DFT results

Within DFT-PBEsol, C2Mo3 (space group C2/m) is found to have an ω_log of 21.3 meV, a defect-free London length λL of 69 nm, a clean-limit coherence length of 14 nm, a superconducting gap anisotropy on the Fermi surface of 34 % and a λ × mean-squared phonon energy of 1010 meV².
Ag2CuS4Ta (space group P-42m) (temperature: 300) was studied in hybrid DFT (HSE06), where its highest principal lattice thermal conductivity at 300 K from the Peierls–Boltzmann equation with the HSE06 hybrid functional equals 3.54 W/m-K, its average isotopically pure lattice thermal conductivity at 300 K (BTE, HSE06) equals 2.89 W/m-K, its 4ph share of the total scattering rate of heat-carrying phonons at 300 K (HSE06 phonon BTE) equals 25.1 %, its HSE06 BTE mean free path Λ50 at 50% thermal conductivity accumulation at 300 K equals 108.1 nm, its aa component of the lattice thermal conductivity tensor at 300 K (phonon Boltzmann equation, DFT-HSE06) equals 2.55 W/m-K and its HSE06 phonon thermal conductivity in the b direction at 300 K from Boltzmann transport theory equals 2.55 W/m-K.
Within DFT (r2SCAN), CaF2HK (space group Pnma) is found to have a bulk modulus K of 37 GPa.
MoO3Y (space group Pnma) was studied in r2SCAN+U, where its ρ equals 6.25 g/cm³ and its E_hull (compound itself excluded from the hull) equals -22 meV atom⁻¹.
HfSTe(1 0 0) surface (space group C2/m) was studied in r2SCAN+rVV10, where its WF equals 4.93 eV.
Ba2La2MgO12Ti3 (space group R-3m) was studied in TASK, where its theoretical energy difference ΔEg between the smallest direct and fundamental band gaps in TASK equals 0.00 eV.
Ge2O6Sb (space group P-31m) was studied in r2SCAN+rVV10, where its mean atomic volume equals 10.6 Å^3/atom.
Within r2SCAN+rVV10, the (010) surface of beta-SeO2 (space group Pmc21) is found to have a γ_surf of 0.44 J/m^2.
Within DFT (r2SCAN), AsGaMgSe4Zn3(11-20) surface (space group R3m) is found to have an E_vac − E_VBM of 5.71 eV.
CoScTe (space group F-43m) was studied in DFT (r2SCAN), where its ρ equals 7.05 g/cm³, its E_hull (compound itself excluded from the hull) equals 148 meV atom⁻¹ and its cohesion energy equals 4.45 eV atom⁻¹.
AsHoORu (space group P4/nmm) was studied in DFT (r2SCAN) (remark: 4f moments left out), where its net spin moment equals 0.00 μB per atom.
CuO3Sc (space group Pnma) was studied in r2SCAN+U+rVV10 with independent particles and r2SCAN+U+rVV10's gap, at long wavelengths, where its independent-particle birefringence Δn in the long-wavelength limit equals 0.107 and its long-wavelength refractive index (IPA) equals 3.21.
Within hybrid DFT (HSE06), Ba3Sn2O6 (space group R3c) is found to have a net spin moment of 0.00 μB per atom.
Within DFT (r2SCAN), Ti2V2W3Zn (space group P4mm) is found to have an E_form of -0.09 eV atom⁻¹.
Bi3Hf6Ir6PdPt2Sb6Sc3 (space group P3m1) was studied in Meep, on r2SCAN with the gap of HSE06, where its wire-grid extinction ratio (ER) at λ = 365 nm equals 58.5 dB and its transmission of the wire grid at 365 nm equals 57 %.
lanthanum heptatantalate (space group P-6c2) was studied in DFT (r2SCAN), where its theoretical Kane energy at the minimum direct band gap equals 0.00 eV.
AuBr6CsSi2 (space group Pa-3) was studied in DFT (r2SCAN), where its mean atomic volume equals 34.2 Å^3/atom.
Within r2SCAN+rVV10, the (113) surface of Ba4AgHgGeAs (space group P4/mmm) is found to have a γ_surf of 0.73 J/m^2.
Within r2SCAN, from the optical spectrum, Ge2Li3Sn (space group Cmmm) is found to have a plasma frequency ωp of the free electrons of 8.75 eV.
orthorhombic chromium(III) vanadate was studied in hybrid DFT (HSE06), where its theoretical smallest direct gap equals 3.98 eV.
RuRh3Be16Al4 (space group R3m) was studied in DFT (r2SCAN), where its net spin moment equals 0.00 μB per atom.
KInSe (space group Pmn21) (gap: HSE06, wavelength: 589, thickness: 500) was studied in r2SCAN+rVV10 with independent particles and HSE06's gap, at long wavelengths, where its long-wavelength refractive index (IPA) equals 2.58 and its independent-particle birefringence Δn in the long-wavelength limit equals 0.231.
Experimentally, TeO3 (R-3c) has a volume of 11.35 Å³/atom (diffraction). beta-tellurium(VI) oxide was studied in hybrid DFT (HSE06), where its mean atomic volume equals 11.5 Å^3/atom.
hypochlorous anhydride (space group Imm2) was studied in hybrid DFT (HSE06), where its theoretical band gap equals 2.11 eV.